PBE predicts that Mn4CAs2 (space group P-62m) has an a-axis lattice constant of 9.694 Å and a unit-cell parameter c of 3.142 Å.

r2SCAN+D3(BJ) gives S1 Se1 Sn1 (space group P2$_1$/m, no. 11) an a-axis lattice constant of 6.115 Å, a unit-cell parameter b of 3.745 Å, a unit-cell parameter c of 6.474 Å, a density of 5.147 g/cm^3, an average nearest-neighbor distance of 2.616 Å and a β (conventional cell) of 90.61 °.

rev-vdW-DF2 predicts that B1 N1 (space group P$\bar{6}$m2, no. 187) has an a-axis lattice constant of 2.512 Å, a density of 2.312 g/cm^3, an average nearest-neighbor distance of 1.450 Å, a shortest B–neighbor distance in the first coordination shell of 1.450 Å and a distance from boron to the furthest atom in its first coordination sphere of 1.450 Å. As measured, it has a = 2.504, c = 6.674 Å (α-B1 N1, graphite type). As measured, B1 N1 (c-B1 N1, diamond-like, F-43m) has a density of 3.43 g/cm³.

PBEsol gives ordered Si$_{0.25}$Ge$_{0.75}$O$_2$ (space group C2, no. 5) (+2% strain applied along the [100] axis) an a-axis lattice constant of 7.208 Å, a unit-cell parameter b of 7.029 Å, a unit-cell parameter c of 7.074 Å, a density of 3.465 g/cm^3, an average nearest-neighbor distance of 1.700 Å and a shortest O–neighbor distance in the first coordination shell of 1.628 Å.

PBE predicts that In3Ga5N4As4 (space group P3m1) (+1.5% uniaxial strain along [1-100]) has an a-axis lattice constant of 3.788 Å, a unit-cell parameter c of 25.08 Å, a density of 5.649 g/cm^3, an average nearest-neighbor distance of 2.230 Å, a shortest In–neighbor distance in the first coordination shell of 2.172 Å and a distance from indium to the furthest atom in its first coordination sphere of 2.619 Å.

PBE gives ordered Ba$_{0.5}$Ca$_{0.5}$SnO$_3$ (space group Fm$\bar{3}$m, no. 225) an a-axis lattice constant of 8.260 Å, a density of 6.021 g/cm^3 and an average nearest-neighbor distance of 2.236 Å.

r2SCAN gives SiO2 (space group Pccn) an a-axis lattice constant of 4.714 Å, a unit-cell parameter b of 8.065 Å, a unit-cell parameter c of 8.588 Å, a density of 2.445 g/cm^3, an average nearest-neighbor distance of 1.608 Å and a shortest Si–neighbor distance in the first coordination shell of 1.601 Å. Experiment gives SiO2 (hexagonal) a density of 2650 kg/m³, or 2.65 g/cm³ (298 K).

PBEsol gives Pt2Mo-type MoNi$_2$ ((001) in-plane biaxial strain of +2%) an a-axis lattice constant of 2.642 Å, a unit-cell parameter b of 3.686 Å, a unit-cell parameter c of 7.514 Å, a density of 9.683 g/cm^3, an average nearest-neighbor distance of 2.490 Å and a shortest Ni–neighbor distance in the first coordination shell of 2.490 Å.

PBE+D3(BJ) gives Mo1 S1 Se1 (space group P3m1, no. 156) ((0001) in-plane biaxial strain of +0.75%) an a-axis lattice constant of 3.235 Å, a unit-cell parameter c of 24.73 Å, a density of 6.134 g/cm^3, an average nearest-neighbor distance of 2.459 Å, a shortest S–neighbor distance in the first coordination shell of 2.409 Å and a distance from sulfur to the furthest atom in its first coordination sphere of 2.420 Å. In the lab, Mo1 S1 Se1 (P3m1) shows a = 3.25 Å (film, 1 layer, 13 K, STM height profile).

PBEsol gives I1 Lu1 P1 Rb1 (space group R3m, no. 160) (pressurized to 4 GPa) an a-axis lattice constant of 4.051 Å, a unit-cell parameter c of 24.06 Å, a density of 6.093 g/cm^3, an average nearest-neighbor distance of 2.886 Å and an average distance from the P site to its 3 nearest neighbors of 2.605 Å.

PBE predicts that ordered Ga$_{0.4}$Al$_{0.6}$As (space group R3m, no. 160) ((10$\bar{1}$0) in-plane biaxial strain of -3%) has an a-axis lattice constant of 4.088 Å, a unit-cell parameter c of 48.18 Å, a density of 4.362 g/cm^3, an average nearest-neighbor distance of 2.436 Å, a shortest Al–neighbor distance in the first coordination shell of 2.431 Å and a distance from aluminum to the furthest atom in its first coordination sphere of 2.473 Å.

PBE gives La1 Pd3 Se4 (space group Pm$\bar{3}$n, no. 223) an a-axis lattice constant of 7.125 Å, a density of 7.108 g/cm^3, an average nearest-neighbor distance of 2.590 Å, a shortest Se–neighbor distance in the first coordination shell of 2.519 Å and a distance from selenium to the furthest atom in its first coordination sphere of 2.519 Å.

PBEsol gives C3 Ge2 Si4 Sn1 (space group R3m, no. 160) (pressurized to 1.5 GPa) an a-axis lattice constant of 3.442 Å, a unit-cell parameter c of 43.93 Å, a density of 4.558 g/cm^3, an average nearest-neighbor distance of 2.003 Å, a shortest Sn–neighbor distance in the first coordination shell of 2.137 Å and a distance from tin to the furthest atom in its first coordination sphere of 2.137 Å.

PBE predicts that AlCNi3 (space group Pm-3m) has an a-axis lattice constant of 3.773 Å, a density of 6.647 g/cm^3, an average nearest-neighbor distance of 2.043 Å, a shortest Ni–neighbor distance in the first coordination shell of 1.887 Å and a distance from nickel to the furthest atom in its first coordination sphere of 1.887 Å.

PBEsol predicts that Cu2InAlTe4 (space group I-4) (+1.2% uniaxial strain along [110]) has an a-axis lattice constant of 6.121 Å, a unit-cell parameter c of 12.07 Å, a density of 5.726 g/cm^3, an average nearest-neighbor distance of 2.595 Å, a shortest Te–neighbor distance in the first coordination shell of 2.549 Å and a distance from tellurium to the furthest atom in its first coordination sphere of 2.803 Å.

PBEsol gives Ag1 Cs1 O1 (space group I4/mmm, no. 139) an a-axis lattice constant of 10.13 Å, a unit-cell parameter c of 6.146 Å, a density of 5.406 g/cm^3, an average nearest-neighbor distance of 2.338 Å, a shortest Cs–neighbor distance in the first coordination shell of 2.945 Å and a distance from cesium to the furthest atom in its first coordination sphere of 3.081 Å. Experiment gives Ag1 Cs1 O1 (I4/mmm) a = 10.243, c = 6.168 Å (diffraction). Experiment gives Ag1 Cs1 O1 (KAgO type, I-4) a density of 5.26 g/cm³ (X-ray density).

PBEsol predicts that La1 Ru3 Si2 (space group P6/mmm, no. 191) has an a-axis lattice constant of 5.609 Å, a unit-cell parameter c of 3.593 Å, a density of 8.451 g/cm^3, an average nearest-neighbor distance of 2.555 Å, a shortest Si–neighbor distance in the first coordination shell of 2.419 Å and a distance from silicon to the furthest atom in its first coordination sphere of 2.419 Å. Experiment gives La1 Ru3 Si2 (P6/mmm) a = 5.676, c = 3.558 Å (powder XRD at room temperature).

PBE predicts that Ru1 V3 Zr2 (space group P6$_3$/mmc, no. 194) has an a-axis lattice constant of 5.290 Å and a unit-cell parameter c of 8.232 Å.

PBE gives Heusler Rh2CuSn (space group Fm-3m) an a-axis lattice constant of 6.218 Å, a density of 10.72 g/cm^3, an average nearest-neighbor distance of 2.692 Å, a shortest Rh–neighbor distance in the first coordination shell of 2.692 Å and a distance from rhodium to the furthest atom in its first coordination sphere of 2.692 Å. When it is measured, a = 6.146 Å (diffraction).

PBE predicts that Ge1 Ni1 Pd1 Si1 (space group Pmm2, no. 25) (pressurized to 4.5 GPa) has an a-axis lattice constant of 3.280 Å, a unit-cell parameter b of 3.331 Å, a unit-cell parameter c of 4.970 Å, a density of 8.131 g/cm^3, an average nearest-neighbor distance of 2.377 Å and a shortest Pd–neighbor distance in the first coordination shell of 2.389 Å.

PBEsol predicts that I1 In1 Na1 P1 (space group R3m, no. 160) has an a-axis lattice constant of 4.108 Å, a unit-cell parameter c of 22.10 Å, a density of 4.560 g/cm^3 and an average nearest-neighbor distance of 2.830 Å.

PBEsol predicts that ordered Si$_{2.5}$Ge$_{0.5}$Sb$_4$ (space group Pm, no. 6) (+3% strain applied along the [100] axis) has an a-axis lattice constant of 11.10 Å, a unit-cell parameter b of 4.309 Å, a unit-cell parameter c of 10.81 Å, a density of 4.411 g/cm^3, an average nearest-neighbor distance of 2.630 Å and a shortest Sb–neighbor distance in the first coordination shell of 2.600 Å.

PBEsol predicts that ordered Zr$_{0.5}$Ti$_{0.5}$O$_2$ (space group P2$_1$/m, no. 11) (pressurized to 15 GPa) has an a-axis lattice constant of 5.498 Å, a unit-cell parameter b of 3.261 Å, a unit-cell parameter c of 7.325 Å, a density of 5.668 g/cm^3, an average nearest-neighbor distance of 1.951 Å and a shortest Zr–neighbor distance in the first coordination shell of 2.024 Å. Experimentally, Zr0.5Ti0.5O2 (orthorhombic, Pbcn) at ambient pressure has a density of 5.15 g/cm³ (theoretical density from unit cell).

rev-vdW-DF2 predicts that Al1 B2 N3 (space group P6$_3$/mmc, no. 194) has an a-axis lattice constant of 2.503 Å, a unit-cell parameter c of 25.27 Å, a density of 2.195 g/cm^3 and an average nearest-neighbor distance of 1.798 Å.